[HSE06 hybrid DFT] InAsS4 (I-4): calculated band gap = 3.0 eV
[r2SCAN meta-GGA] Ti4N2AsSb (P-6m2, No. 187): formation energy = -1.3 eV/atom
[rev-vdW-DF2] SiGe3 (R3m): calculated smallest direct gap = 0.268 eV
[DFT (PBEsol)] Nb4GaSiN2 (P-6m2, No. 187) (remark: without LO-TO splitting): highest zone-center phonon frequency = 544 cm-1
[optB88-vdW] Rb2PdAsP (P21/m, No. 11) (remark: doubtful): hole mass (harmonic mean over directions) = 0.705 m_e
[LDA (VWN)] spinel MgV2O4 (Fd-3m, No. 227) (remark: not the ground state): density of states within about 0.4 eV of the Fermi level = 0.712 states/eV per atom, spin polarisation near the Fermi level = 61.98 %, largest spin moment on one atom = 1.435 μB; vs lab value: ordered moment = 0.47 μB (for V, the component along c, at a low temperature, by neutron diffraction, on a single crystal)
[HSE06 hybrid DFT] rutile titanium dioxide: calculated smallest direct gap = 3.440 eV; vs lab value: smallest direct gap = 3.2 eV (rutile)
[r2SCAN meta-GGA] La2ZnGe (Fm-3m, No. 225): lattice constant a = 7.490 Å, density = 6.574 g/cm³, mean distance to the nearest neighbour = 3.243 Å
[r²SCANh+SOC] CdZn4Se4Te (Cm): volume = 25 Å³/atom
[r²SCAN+rVV10] Zr2V3Ir (R-3m): density of states within about 0.2 eV of the Fermi level = 0.533 states/eV per atom
[DFT (PBEsol)] MgZrAuAg (F-43m, No. 216): density of states within about 0.2 eV of the Fermi level = 0.454 states/eV per atom, mean Fermi velocity = 4.949 10⁵ m/s, shear modulus (Hill average) = 38.61 GPa, Young's modulus (Hill average) = 104.4 GPa, elastic constant C11 = 143.7 GPa, elastic constant C12 = 104.3 GPa
[GFN1-xTB (tight binding)] InAl3P2As2 (Amm2, No. 38), +2.4% [100] uniaxial strain: volume = 23 Å³/atom
[DFT (PBEsol)] MgLa2GeO6 (C2/m, No. 12): volume = 12 Å³/atom
[GW (G0W0@HSE06)] Sn3S4Se2 (P3m1, No. 156): calculated smallest direct gap = 2.344 eV
[DFT (PBEsol)] D03-ordered triiron aluminide, +1.2% biaxial strain parallel to (111): net magnetic moment = 1.5 μB/atom; vs lab value: unstrained Fe3Al (Fm-3m): saturation moment per atom = 1.3 μB
[MACE-MPA-0 (machine-learned potential)] LaCo2Ga2 (I4/mmm): elastic constant C44 = 31.76 GPa, Poisson's ratio (Hill average) = 0.325, longitudinal speed of sound in a polycrystal = 4.181 km/s, transverse speed of sound in a polycrystal = 2.128 km/s, elastic Debye temperature = 272.2 K
[DFT-LDA] Sc2IrZn (Fm-3m): volume = 16 Å³/atom
[DFT (PBEsol)] Zr6Sn2O (P-3m1): density of states within about 0.2 eV of the Fermi level = 0.894 states/eV per atom
[MS1] ZrAs (R3m): density of states within about 0.2 eV of the Fermi level = 0.239 states/eV per atom, mean Fermi velocity = 3.274 10⁵ m/s, energy relative to the P63/mmc structure = 31.48 meV/atom
[DFT (PBEsol)] Li3NbSeTe3 (R3m, No. 160) (remark: doubtful: the gap is so narrow that the bands may be inverted): hole mass (harmonic mean over directions) = 0.266 m_e
[DFT (PBEsol)] BaSrO4 (Amm2, No. 38): density = 4.263 g/cm³, mean distance to the nearest neighbour = 1.826 Å, mean distance from Sr to its 8 nearest neighbours = 2.591 Å, mean distance from Ba to its 8 nearest neighbours = 2.620 Å
[HSE06 hybrid DFT] MgPbP2O8 (C2/m, No. 12): calculated band gap = 2.8 eV
[PET-OMat-S (machine-learned potential)] BeMn3O6 (R3, No. 146): elastic constant C44 = 30.50 GPa, Poisson's ratio (Hill average) = 0.296, longitudinal speed of sound in a polycrystal = 6.813 km/s, transverse speed of sound in a polycrystal = 3.667 km/s, elastic Debye temperature = 560.1 K
[OFR2] Sc4GaN5 (Immm, No. 71): mean electron effective mass = 0.30 m_e
[HSE06 hybrid DFT] BaIn2 (Imma, No. 74), -1.5% biaxial strain parallel to (001): volume = 32 Å³/atom
[LC-ωPBE] CsAlTe2 (C2/c, No. 15): calculated smallest direct gap = 7.576 eV
[r2SCAN meta-GGA] Hf3TaAl2C2 (P3m1, No. 156): lattice constant a = 3.205 Å, lattice constant c = 14.27 Å, density = 10.39 g/cm³, mean distance to the nearest neighbour = 2.408 Å
[r2SCAN meta-GGA] Nb2OsNiSn2 (I-42d): volume = 19 Å³/atom
[DFT (PBEsol)] Ru4GeSi3 (R3, No. 146), P = 2 GPa: volume = 13 Å³/atom
[DFT (PBEsol)] Hf5Ga2C3 (R-3m, No. 166): bulk modulus = 161 GPa
[PET-OMat-S (machine-learned potential)] scheelite-type barium tungstate, [110]–[001] shear strain: +1.2% (remark: without LO-TO splitting): highest zone-center phonon frequency = 869 cm-1; vs lab value: unstrained BaWO4 (scheelite, I41/a): highest zone-centre phonon = 926 cm⁻¹ (single crystal, 300 K, Raman scattering)
[PET-OMAD-S (machine-learned potential)] Mg2AgAlS4 (I-42m, No. 121): formation energy = -1.1 eV/atom